First-principles data

* Ni2Ag2Cu3Al3 (space group Cm), at 9 GPa: EAM (force field) (remark: doubtful: this method may have relaxed the cell to another structure than the given one) volume per atom 13.8 Å^3/atom
* tetragonal Al3As2CuS2 (space group P-4m2): SCAN+rVV10 volume per atom 20.3 Å^3/atom
* monoclinic Ge7Si2Sn3 (space group Cm), -2% biaxial strain in the (010) plane: r2SCAN meta-GGA volume per atom 24.4 Å^3/atom
* Pt2Si3 (space group P63/mmc): r2SCAN-L volume per atom 16.2 Å^3/atom
* orthorhombic C14H8ClNO2 (space group P212121): DFT-LDA volume per atom 9.6 Å^3/atom [expt.: volume = 10.99 Å³/atom (294 K, diffraction)]
* trigonal C7Ge9 (space group P3m1): rev-vdW-DF2 volume per atom 13.9 Å^3/atom
* tetragonal CoRu4Zr5 (space group P4/mmm): SevenNet-l3i5 (machine-learned potential) volume per atom 17.4 Å^3/atom
* orthorhombic F2RbTl (space group Amm2): DFT (PBEsol) volume per atom 22.6 Å^3/atom
* tetragonal dizirconium silicide (Zr2Si) (space group P4/nmm): PET-MAD-S 1.6 (machine-learned potential) volume per atom 19.8 Å^3/atom [expt.: Zr2Si (I4/mcm): volume = 19.29 Å³/atom (diffraction)]
* Ti2V2C3 (space group R-3m): r2SCAN meta-GGA volume per atom 10.6 Å^3/atom
* KZn4Bi3 (space group P4/mmm): PET-OMat-S (machine-learned potential) volume per atom 29.4 Å^3/atom
* tetragonal CdMgS4SnZn (space group I-4): r2SCAN meta-GGA volume per atom 24.8 Å^3/atom
* tetragonal Cu9Mn2Sb (space group P4/mmm), at 1.5 GPa: PET-OMat-S (machine-learned potential) volume per atom 13.1 Å^3/atom
* tetragonal H5InK2 (space group P4/mmm): r2SCAN meta-GGA volume per atom 17.7 Å^3/atom
* CaOsFeP2 (space group I-4m2): MACE-MPA-0 (machine-learned potential) volume per atom 15.6 Å^3/atom
* rhombohedral In2Ta3Te6 (space group R32): DFT (PBEsol) volume per atom 27.5 Å^3/atom